Computed values

With DFT (r2SCAN), we obtain for SrGeOSe2 (P212121) a principal component of the electric field gradient at the strontium site of -6.02 ×10²¹ V/m², an EFG asymmetry parameter η at the Sr site of 0.89, a magnitude of CQ(Sr) of 44.4 MHz, a highest ν_NQR(Sr) of 6.91 MHz, a principal component of the electric field gradient at the germanium site of 6.06 ×10²¹ V/m² and an EFG asymmetry parameter η at the Ge site of 0.85.
Calculations on Hf2CoNi (Amm2) with DFT (r2SCAN) yield a ΔHf of -0.39 eV per atom.
With DFT (r2SCAN), we obtain for intermetallic Ba2Sr3InGa5 (P-6m2) a G-modulus of 18.1 GPa, an E-modulus of 46.0 GPa, a Poisson ratio (ν) of 0.27, a density ρ of 5.14 g/cm³, a bulk modulus of elasticity of 33.7 GPa and a universal elastic anisotropy index of 0.04.
Calculations on intermetallic YMg7Ag5 (Imm2) with DFT (r2SCAN) yield an interband ε2 at 0.5 eV of 159, an interband ε2 at 0.75 eV of 67, an interband ε2 at 1 eV of 32, an interband ε2 at 1.25 eV of 20, an interband ε2 at 1.5 eV of 12 and an interband ε2 at 2 eV of 8.2.
With r2SCAN+rVV10, we obtain for the francium rubidium iodide FrRb2I3 (P-3m1) a conduction-band effective mass of 0.35 m0.
Calculations on the titanium niobium indium nitride Ti3NbIn2N2 (P3m1) with DFT (r2SCAN) yield an average volume per atom of 14.6 Å³/atom.
Calculations on intermetallic Ir2PdZn8 (Immm) with DFT (r2SCAN) yield an incompressibility of 139 GPa.
Calculations on Zn3CoFe8O16 (P-4m2) with r2SCAN+U yield an incompressibility of 184 GPa.
Calculations on the rubidium tungsten hydride Rb3WH7 (Fmm2) with DFT (r2SCAN) yield a ⟨V_Bader⟩(Rb) of 28.4 Å3, a ⟨V_Bader⟩(W) of 16.8 Å3 and a ⟨V_Bader⟩(H) of 11.5 Å3.
Calculations on intermetallic HfPdPtIn (F-43m) with DFT (r2SCAN) yield an average volume per atom of 17.6 Å³/atom.
With DFT (r2SCAN), we obtain for YSc5 (Cm) a dNN(Sc–Sc) of 3.23 Å and a distance between the nearest yttrium and scandium atoms of 3.31 Å.
With r2SCAN+rVV10, we obtain for PuICl (P3m1) a magnitude of the spin contribution to the plutonium magnetic moment in the presence of SOC of 5.04 μ_B and a total spin moment (SOC included) of 5.86 μB per formula unit.
Calculations on Ca5GeBr12 (C2/m) with hybrid DFT (HSE06) yield a calculated energy band gap of 4.49 eV.
Calculations on LiScCoSb (F-43m) with DFT (r2SCAN) yield a ΔHf of -0.55 eV per atom.
Calculations on the rubidium sodium cobalt oxide Rb2Na4Co2O5 (P42/mnm) with r2SCAN+U yield a stiffness coefficient c11 of 85.0 GPa, a stiffness coefficient c12 of 35.0 GPa, a stiffness coefficient c13 of 32.1 GPa, a stiffness coefficient c33 of 63.2 GPa, a stiffness coefficient c44 of 2.9 GPa and a stiffness coefficient c66 of 30.2 GPa.
With DFT (r2SCAN), we obtain for the silver tin fluoride Ag2SnF6 (P21/c) a distance between the nearest tin and fluorine atoms of 1.97 Å and a distance between the nearest silver and fluorine atoms of 2.41 Å.
With DFT (r2SCAN), we obtain for Ni2B (C2/m) a σ_abs/V for a small spherical nanoparticle in water at λ = 400–700 nm of 17 μm²/μm³ and a σ_abs/V for a small spherical nanoparticle in water at λ = 700–1350 nm of 5.4 μm²/μm³.
Calculations on Al4VO7 (Cmcm) with r2SCAN+U yield a hole mass parallel to the c-axis of 3.4 m0.
Calculations on the magnesium manganese oxide MgMn2O4 (I41/a) with r2SCAN+U yield a band gap pressure coefficient of 1.2 meV/GPa, a calculated derivative of the band gap with respect to ln V of -0.20 eV, a calculated slope of the minimum direct gap vs. ln(V/V0) of 0.03 eV, a d ln μ/d ln V of the magnetic moment μ of 0.20 and a bulk modulus of elasticity of 161 GPa. When MgMn2O4 (tetragonal spinel, I41/amd) is measured, the bulk modulus is 156 GPa (high-pressure synchrotron powder XRD).
With r2SCAN+rVV10, we obtain for C16H14N2O10 (P-1) a conduction-band effective mass of 3.70 m0.
Calculations on intermetallic TiRuIr6 (P4/mmm) with DFT (r2SCAN) yield an unscreened plasma energy of the conduction electrons of 5.93 eV, a Q_LSP (−ε′/ε″) at 633 nm of 0.12, an opaque-surface solar absorptance α_sol of 29 %, a luminous transmittance T_lum for a 10 nm thin film of 9 %, a bandwidth of hyperbolic dispersion of 0.00 eV and a ⟨ε2^inter⟩ (800–2500 nm) of 72.
Calculations on Y5Mg4Al (P4/mmm) with DFT (r2SCAN) yield a real part ε1 of the complex permittivity for 633 nm light of -2.1 and an imaginary dielectric function ε2(633 nm) of 17.
Calculations on the calcium scandium hafnium oxide CaSc2HfO6 (R3) with DFT (r2SCAN) yield a conduction-band effective mass of 4.00 m0.
With DFT (r2SCAN), we obtain for Mg5Pt4Ga (P4/mmm) a principal component of the electric field gradient at the gallium site of 0.64 ×10²¹ V/m², an EFG asymmetry parameter η at the Ga site of 0.00, a magnitude of CQ(Ga) of 2.64 MHz and a highest ν_NQR(Ga) of 1.32 MHz.
Calculations on the barium silver selenide BaAg2Se2 (Pnma) with r2SCAN+rVV10 yield an average Ag Bader charge of 0.21 e, an average Ba Bader charge of 1.45 e and an average Se Bader charge of -0.93 e.
With r2SCAN+SOC, we obtain for W2MoTe2Se4 (P3m1) a valence-band spin splitting of 430 meV and a conduction-band spin splitting Δc of 19 meV.
Calculations on neltnerite (CaMn6SiO12) with r2SCAN+U yield a net magnetic moment μ of 1.20 μB per atom.
With DFT (r2SCAN), we obtain for intermetallic MnNi2Pt (P4/mmm) an unscreened plasma energy of the conduction electrons of 5.84 eV, a smallest principal Drude plasma energy ħω_p of 5.72 eV, an opaque-surface solar absorptance α_sol of 38 %, a luminous transmittance T_lum for a 10 nm thin film of 14 %, a bandwidth of hyperbolic dispersion of 0.00 eV and a ⟨ε2^inter⟩ (800–2500 nm) of 29.
Calculations on the yttrium cobalt germanide Y4CoGe8 (Pmm2) with DFT (r2SCAN) yield a net magnetic moment μ of 0.00 μB per atom.
With DFT (r2SCAN), we obtain for intermetallic La2Pt4Zn5 (Fmmm) a 3d orbital population per Zn atom (occupied states) of 10 and a DOS-weighted average of E − EF over occupied Zn 3d states of -7.40 eV.
Calculations on intermetallic Ni4ZnSn (C2/m) with DFT (r2SCAN) yield an average Ni Bader charge of -0.17 e, an average Zn Bader charge of 0.25 e and an average Sn Bader charge of 0.45 e.
Calculations on the strontium rhodium copper antimonide Sr2RhCu3Sb4 (P-4m2) with DFT (r2SCAN) yield a ⟨V_Bader⟩(Sr) of 19.3 Å3, a ⟨V_Bader⟩(Rh) of 22.4 Å3, a ⟨V_Bader⟩(Cu) of 16.6 Å3 and a ⟨V_Bader⟩(Sb) of 28.3 Å3.